Simulation summary

1. Mg2Zn3SSe4 (space group Imm2): r2SCAN mean atomic volume 23.4 Å³ per atom
2. CrGa₂Sb₂ (space group No. 72): r2SCAN mean atomic volume 20.7 Å³ per atom
3. ordered PbSe₀.₅Te₀.₅ (space group No. 12): PET-OMAD-S (machine-learned potential) mean atomic volume 30.9 Å³ per atom
4. AlVNb₂O₈ (space group No. 8): HSE06 mean atomic volume 12.2 Å³ per atom
5. Ba2SeTe (space group Pmmn): SCAN mean atomic volume 40.1 Å³ per atom
6. Cs₄AcY₃Te₈ (space group No. 12): r2SCAN mean atomic volume 41.5 Å³ per atom
7. Zn5IrPd10 (space group Immm): PBEsol mean atomic volume 14.1 Å³ per atom
8. Pd₃Au₃Ga₂ (space group No. 189): PBEsol mean atomic volume 15.5 Å³ per atom
9. MgZrN₂ (space group No. 166): r2SCAN mean atomic volume 11.4 Å³ per atom
10. NbRhAs (space group No. 62): PET-MAD-S 1.6 (machine-learned potential) mean atomic volume 15.4 Å³ per atom
11. Hf₆InPb (space group No. 187): TM mean atomic volume 21.4 Å³ per atom
12. Cu2BiO3 (space group P21/c): SevenNet-0 (machine-learned potential) mean atomic volume 13.9 Å³ per atom
13. CaLa4Te5 (space group I4/mmm): PET-MAD-S 1.6 (machine-learned potential) mean atomic volume 33.5 Å³ per atom
14. In₃Se (space group No. 166): HSE06 mean atomic volume 27.0 Å³ per atom
15. Na₂LaYS₄ (space group No. 10): r2SCAN mean atomic volume 24.0 Å³ per atom
16. NaH₃Si₂O₆ (space group No. 43): r2SCAN mean atomic volume 10.8 Å³ per atom; vs measured: volume = 10.89 Å³/atom (diffraction)
17. Co₃Ni₂Al₅ (space group No. 123): r2SCAN mean atomic volume 11.5 Å³ per atom
18. Mn₄AlZn₃ (space group No. 229): PBEsol mean atomic volume 12.6 Å³ per atom
19. Fe2AsPSe2 (space group P21): r2SCAN mean atomic volume 15.1 Å³ per atom
20. Hf₂Sn (space group No. 140): PBEsol mean atomic volume 21.5 Å³ per atom
21. ordered Hf₀.₇₅Ti₀.₂₅Se₂ (space group No. 166): r2SCAN+D3(BJ) mean atomic volume 24.9 Å³ per atom
22. TiV₂N (space group No. 129): r2SCAN+D3(BJ)-ATM mean atomic volume 11.5 Å³ per atom
23. La3Co (space group Pnma): SevenNet-0 (machine-learned potential) mean atomic volume 30.0 Å³ per atom
24. wurtzite CdTe (space group P63mc): Stillinger-Weber (force field) mean atomic volume 34.0 Å³ per atom; vs measured: CdTe (F-43m): volume = 34.01 Å³/atom (diffraction)
25. W₂IrRh (space group No. 139): PBEsol mean atomic volume 14.6 Å³ per atom
26. MgCdSe2 (space group P-4m2): LDA mean atomic volume 26.7 Å³ per atom
27. SrCa₂V₂O₈ (space group No. 12): r2SCAN mean atomic volume 13.2 Å³ per atom
28. In₂Te (space group No. 164): LDA mean atomic volume 28.0 Å³ per atom
29. AgIn5Sb (space group I4mm): PET-OMat-S (machine-learned potential) mean atomic volume 26.2 Å³ per atom
30. dimagnesium tricarbide (Mg₂C₃) (space group No. 12): HSE06 mean atomic volume 10.8 Å³ per atom
31. PtPd4Cu4 (space group I4/mmm): PBEsol mean atomic volume 13.3 Å³ per atom
32. MgAg₅Ga₆ (space group No. 12): PBEsol mean atomic volume 16.9 Å³ per atom